First-principles data

In the lab, Ca3SiO (Pnma) shows a volume of 20.98 Å³/atom (diffraction). Within HSE12s, cubic inverse perovskite Ca3SiO is found to have a volume of 20.8 Å³/atom. VRhAs [Pnma] was studied in r2SCAN (remark: doubtful), where its volume equals 14.5 Å³/atom. Sc5ZrAu4 [P4/mmm] was studied in PET-OMat-S (machine-learned potential), where its volume equals 20.5 Å³/atom. Ba2LaO3 [C2/m] was studied in PBEsol, where its volume equals 18.9 Å³/atom. MoCo3Ge4 [R3] was studied in PBEsol, where its volume equals 13.0 Å³/atom. Within HSE06, Sr2Bi2O2Te3 [C2/m] is found to have a volume of 28.5 Å³/atom. Zr2TiCu [P4/mmm] was studied in r²SCAN+D3(BJ)-ATM, where its volume equals 18.5 Å³/atom. BaGeAs2 [I-42d] was studied in r2SCAN, where its volume equals 28.5 Å³/atom. Within rVV10, Ca2MnI6 [P-31m] is found to have a volume of 38.0 Å³/atom. Within MACE-MPA-0 (machine-learned potential), Pb2CuO3 [Immm] is found to have a volume of 15.6 Å³/atom. Co2CuAl4 [I4/mmm] was studied in MACE-MPA-0 (machine-learned potential), where its volume equals 13.5 Å³/atom. Sc5AgSe6S2 [R3m] was studied in N12, where its volume equals 23.5 Å³/atom.